Calculations on TlPd2TiO5 (space group Cmmm) with r2SCAN yield an average volume per atom of 13 Å^3/atom.
Calculations on TiSbCO5 (space group C2/m) with r2SCAN+U+rVV10 yield an average volume per atom of 12 Å^3/atom.
With r2SCAN, we obtain for CaGdTiNbO6 (space group Cc) an average volume per atom of 12 Å^3/atom.
Calculations on Al2CO (space group R-3m) with r2SCAN yield an average volume per atom of 10 Å^3/atom.
With r2SCAN+U, we obtain for BaLaMnFeO6 (space group R3) an average volume per atom of 12 Å^3/atom.
With r2SCAN, we obtain for La3B2 (space group C2/m) an average volume per atom of 25 Å^3/atom.
Calculations on Zr2IrSn (space group P-1) with r2SCAN yield an average volume per atom of 21 Å^3/atom.
With r2SCAN, we obtain for Mg2PtSi (space group P6_3/mmc) an average volume per atom of 17 Å^3/atom. Measurements on it find a volume of 16.73 Å³/atom (diffraction).
Calculations on SrRhAl (space group P3m1) with r2SCAN yield an average volume per atom of 27 Å^3/atom.
With r2SCAN, we obtain for Sc2WN4 (space group R-3) an average volume per atom of 15 Å^3/atom.
Calculations on Ti3Ta2NbMn6Ge5Si (space group Amm2) with r2SCAN yield an average volume per atom of 15 Å^3/atom.
With HSE06, we obtain for Y3MoN5 (space group Pnma) an average volume per atom of 15 Å^3/atom.
With r2SCAN, we obtain for La2WO5 (space group Cm) an average volume per atom of 16 Å^3/atom.
Calculations on GeTeS (space group P2_1/c) with r2SCAN yield an average volume per atom of 31 Å^3/atom.
Calculations on Cr5B4 (space group P4/m) with r2SCAN yield an average volume per atom of 9 Å^3/atom.
With r2SCAN+U, we obtain for Au2ZrTiO5 (space group P-1) an average volume per atom of 15 Å^3/atom.
Calculations on Ta2MoO7 (space group Pnna) with r2SCAN+U+rVV10 yield an average volume per atom of 12 Å^3/atom.
Calculations on LiLu(NO3)3Cl (space group P1) with HSE06 yield an average volume per atom of 16 Å^3/atom.
Calculations on Cu2ScAlO4 (space group P3) with r2SCAN yield an average volume per atom of 11 Å^3/atom.
Calculations on LaYTiO5 (space group Pnma) with r2SCAN yield an average volume per atom of 14 Å^3/atom.
Calculations on VNiC (space group P-1) with r2SCAN yield an average volume per atom of 10 Å^3/atom.
With r2SCAN, we obtain for antiperovskite Sc3PbB an average volume per atom of 20 Å^3/atom. In the lab, it shows a volume of 19.75 Å³/atom (diffraction).
With r2SCAN, we obtain for HfNb2S (space group P4/nmm) an average volume per atom of 18 Å^3/atom.
Calculations on La4AsO2 (space group Cmcm) with r2SCAN+rVV10 yield an average volume per atom of 22 Å^3/atom.
Calculations on CaV4CoInSi (space group I4/mmm) with r2SCAN yield an average volume per atom of 17 Å^3/atom.
Calculations on ZrSeF2 (space group Pnma) with r2SCAN+rVV10 yield an average volume per atom of 18 Å^3/atom.
With r2SCAN, we obtain for HfWO4 (space group P2_1/c) an average volume per atom of 12 Å^3/atom.
Calculations on NaLiMg2P2 (space group F-43m) with r2SCANh yield an average volume per atom of 19 Å^3/atom.
With r2SCAN, we obtain for RbSmGaH7 (space group P-1) an average volume per atom of 16 Å^3/atom.
With r2SCAN, we obtain for Hf2VN4 (space group Cmcm) an average volume per atom of 11 Å^3/atom.
With r2SCAN+rVV10, we obtain for ZrSn2O6 (space group P4_2/mnm) an average volume per atom of 12 Å^3/atom.
With r2SCAN, we obtain for Al2RhO5 (space group P2_1/c) an average volume per atom of 9 Å^3/atom.